PBE+SOC run on Ga3N2Sb (P3m1, No. 156) (remark: doubtful: it includes the strain energy of another functional's geometry) finished: formation energy from the elements = -0.3 eV per atom
MACE-MPA-0 (machine-learned potential) run on lanthanum gallate (Pm-3m, No. 221) finished: lowest zone-centre optic mode frequency (negative when imaginary) = 36.78 cm-1
GGA-PBEsol run on HfO2 (P-3m1), +5.4% shear strain between [11-20] and [0001] finished: computed band-gap energy = 4.5 eV [measured: unstrained HfO2 (monoclinic, P21/c): band gap = 6.0 eV (approximate)]
rigid-ion Morse (force field) run on Mg2Co3O5 (Imm2) finished: lowest zone-centre optic mode frequency (negative when imaginary) = 75.11 cm-1
GGA-PBEsol run on Ge7Se6Te (C2/m, No. 12), at 4.5 GPa finished: volume per atom = 21 A^3/atom
GGA-PBEsol run on matlockite-type SrFCl (P4/nmm), -1.5% uniaxial strain along [100] finished: static dielectric constant κ = 8 [measured: unstrained SrFCl (P4/nmm): static permittivity = 7 (along c)]
PET-OMat-S (machine-learned potential) run on Y3V3Tl2C2 (P-4m2, No. 115) finished: lowest zone-centre optic mode frequency (negative when imaginary) = 64.44 cm-1
GGA-PBE run on BaAg2ZrTe4 (Cmm2, No. 35) finished: volume per atom = 36 A^3/atom
Stillinger-Weber (force field) run on wurtzite ZnSe (P63mc), -2.4% biaxial strain in the (10-10) plane (remark: without LO-TO splitting) finished: highest Γ-point phonon frequency = 346 cm-1 [measured: unstrained ZnSe (zinc blende, F-43m): highest zone-centre phonon = 205 cm⁻¹ (powder, 300 K, Raman scattering)]
r²SCAN run on AuCu3Sn4 (Pmma, No. 51) finished: maximum distance from Au to its first-shell neighbors = 2.933 angstrom
r²SCAN run on TaSi5C6 (P3m1) finished: volume per atom = 11 A^3/atom
GGA-PBEsol run on NaLaFeTaO6 (F-43m, No. 216), at 6 GPa (remark: doubtful) finished: net magnetic moment μ = 0.1 μB per atom
PET-OMat-S (machine-learned potential) run on CoPtGeSi (Pm), +1.5% biaxial strain in the (001) plane, other dimensions held finished: elastic strain energy = 7.449 meV per atom, average in-plane normal stress (+ tensile, − compressive) = 5.373 GPa
GGA-PBEsol run on zinc blende ZnS, +2% biaxial strain in the (001) plane finished: orientationally averaged electronic relative permittivity εr,∞ = 6.096, mean long-wavelength refractive index = 2.469 [measured: unstrained ZnS (F-43m): refractive index = 2.26 (infrared ATR crystal); unstrained ZnS (zincblende, F-43m): electronic permittivity = 5.14]
GGA-PBEsol run on ordered Sc0.5In0.5N (R-3m, No. 166), +0.8% biaxial strain in the (0001) plane finished: elastic strain energy = 2.045 meV per atom, average in-plane normal stress (+ tensile, − compressive) = 3.428 GPa
r²SCAN run on hexagonal diamond Si (P63/mmc), +1.6% uniaxial strain along [0001] finished: electron effective mass m* = 0.27 m₀ [measured: unstrained Si (phase not stated): electron mass = 0.19 m_e (smallest effective mass)]